DFT results

At the r²SCAN+rVV10 level, YNiCuZn in R3m shows an in-plane ρλ product of 8.170 10⁻¹⁶ Ω m² and a bulk resistivity × MFP, c direction of 17.20 10⁻¹⁶ Ω m².

At the PET-OMAD-S (machine-learned potential) level, Ga$_3$AlAsSb$_3$ in #156 (-3% uniaxial strain along [11-20]) shows a strain-induced change in total energy of 6.156 meV per atom and a σ (uniaxial, tension positive) of -2.387 GPa.

At the DFT (PBEsol) level, La$_2$Ni$_3$Ge in #187 (+1% biaxial strain in the (0001) plane) shows an atomic volume of 19.6 Å³ per atom.

At the DFT (r2SCAN) level, HfCo2Ga in Fm-3m (-3% uniaxial strain along [111]) shows a lowest Γ-point phonon frequency excluding acoustic modes (imaginary reported as negative) of 189.1 cm-1.

At the DFT (r2SCAN) level, Ta$_2$ZnAl in #139 shows an atomic volume of 16.2 Å³ per atom.

According to DFT (PBEsol), Ag$_3$Ge in #221 has a N(E) within ~0.2 eV of E$_F$ of 0.330 states/eV per atom, a mean carrier speed at the Fermi energy of 10.14 10⁵ m/s, a direction-averaged Drude plasma frequency of 7.596 eV and an orientationally averaged ρλ figure of merit of 9.329 10⁻¹⁶ Ω m².

According to hybrid DFT (HSE06), δ-Pd$_2$Al$_3$ (+1% biaxial strain in the (11-20) plane) has an atomic volume of 16.1 Å³ per atom.

At the DFT (r2SCAN) level, ZrTa$_2$VSi$_2$ in #8 shows a ρ of 9.646 g cm⁻³, an average nearest-neighbour interatomic distance of 2.594 Å, an a-axis lattice constant of 8.625 Å, a cell parameter along the b axis of 5.051 Å, a c-axis length of 6.161 Å and an angle between the a and c axes of the conventional cell of 134.1 °.

According to hybrid DFT (HSE06), KNaLiP in #160 has a computed direct band gap of 0.758 eV.

According to DFT (r2SCAN), Rh3Cd in P63/mmc has a room-temperature resistivity of 25.3 μΩ-cm.

At the hybrid DFT (HSE06) level, BaNiSn3 in I4mm (+2% biaxial strain in the (001) plane) shows a lowest Γ-point phonon frequency excluding acoustic modes (imaginary reported as negative) of 74.42 cm-1.

According to PET-OMat-S (machine-learned potential), RbKCa$_2$Sb$_2$ in #99 has an atomic volume of 40.7 Å³ per atom.

At the DFT (r2SCAN) level, KAuS in #62 shows a formation energy per atom of -0.88 eV atom⁻¹.

At the DFT (PBEsol) level, Cd$_2$GeSiSb$_4$ in #82 (at 3 GPa) shows an atomic volume of 28.8 Å³ per atom.

At the hybrid DFT (HSE06) level, Cd$_4$HgZnSe$_6$ in #156 shows a formation energy per atom of -0.69 eV atom⁻¹.

According to DFT (PBEsol), HfSi$_2$GeO$_8$ in #35 (remark: without LO-TO splitting) has a highest Γ-point phonon frequency of 887 cm-1.

At the DFT (r2SCAN) level, Mg$_4$PAsI$_2$ in #10 shows a polycrystalline transverse sound velocity of 2.378 km s⁻¹ and a Debye temperature from elastic constants of 272.3 K.

At the hybrid DFT (HSE06) level, Cu4Zn2Si2Se7S in Pm shows a mean interatomic distance between sulfur and its 4 nearest neighbouring atoms of 2.284 Å and a mean interatomic distance between selenium and its 4 nearest neighbouring atoms of 2.414 Å.

At the DFT-LDA level, Sr3PtO4 in I4/mmm shows a formation energy per atom of -2.49 eV atom⁻¹.

According to PBE0, Li$_2$SrCaBi$_2$ in #164 has a computed direct band gap of 1.739 eV.

According to r²SCAN+SOC, Sn$_4$S$_7$Te in #160 has an atomic volume of 25.0 Å³ per atom.

According to rev-vdW-DF2, HfZrSe2Te2 in P2/m has a formation energy per atom of -1.13 eV atom⁻¹.

At the RPA@r²SCAN level, Li$_2$AlRhO$_4$ in #10 shows a formation energy per atom of -2.22 eV atom⁻¹.

At the PET-MAD-S 1.6 (machine-learned potential) level, chalcopyrite copper indium disulfide (-3% biaxial strain in the (100) plane) shows a strain-induced change in total energy of 7.233 meV per atom and an average in-plane normal stress (+ tensile, − compressive) of -1.911 GPa.

At the mBEEF level, MnRu$_3$Sn$_8$ in #89 (remark: doubtful: it includes the strain energy of another functional's geometry) shows an enthalpy of mixing ΔH$_{mix}$ from the I4/mcm end members MnSn$_2$ and RuSn$_2$ of -39.06 meV per atom.

At the DFT (PBEsol) level, TaVW2 in Imm2 shows a N(E) within ~0.2 eV of E$_F$ of 0.770 states/eV per atom, a mean carrier speed at the Fermi energy of 5.011 10⁵ m/s, an arithmetic mean of the Voigt and Reuss shear moduli of 87.60 GPa, an aggregate Young's modulus Y (VRH) of 236.0 GPa, a direction-averaged Drude plasma frequency of 6.635 eV and an orientationally averaged ρλ figure of merit of 7.320 10⁻¹⁶ Ω m².

At the hybrid DFT (HSE06) level, CaAg2P in Cm shows an atomic volume of 22.8 Å³ per atom.

At the WC level, La$_2$InS$_4$Cl in #12 shows an electron effective mass of 0.22 m_e.

According to DFT (r2SCAN), LaAuSe$_2$ in #58 (remark: doubtful) has a harmonic mean of the directional hole effective masses of 0.730 m_e.

According to PET-MAD-S 1.6 (machine-learned potential), SnPb$_2$S$_2$I$_2$ in #12 has an atomic volume of 34.8 Å³ per atom.

According to GFN1-xTB (tight binding), 4H-carborundum in #186 (started as P63mc) has an atomic volume of 11.3 Å³ per atom. As measured, SiC (24-layer polytype, R3m) has a volume of 10.37 Å³/atom (diffraction).

At the PET-OMat-S (machine-learned potential) level, TiMoCu in P4/nmm shows an elastic stiffness constant C$_{44}$ of 74.07 GPa, a Poisson's ratio (Hill) of 0.302, a longitudinal wave speed c$_L$ in a polycrystal of 5.843 km s⁻¹, a polycrystalline transverse sound velocity of 3.114 km s⁻¹ and a Debye temperature from elastic constants of 423.2 K.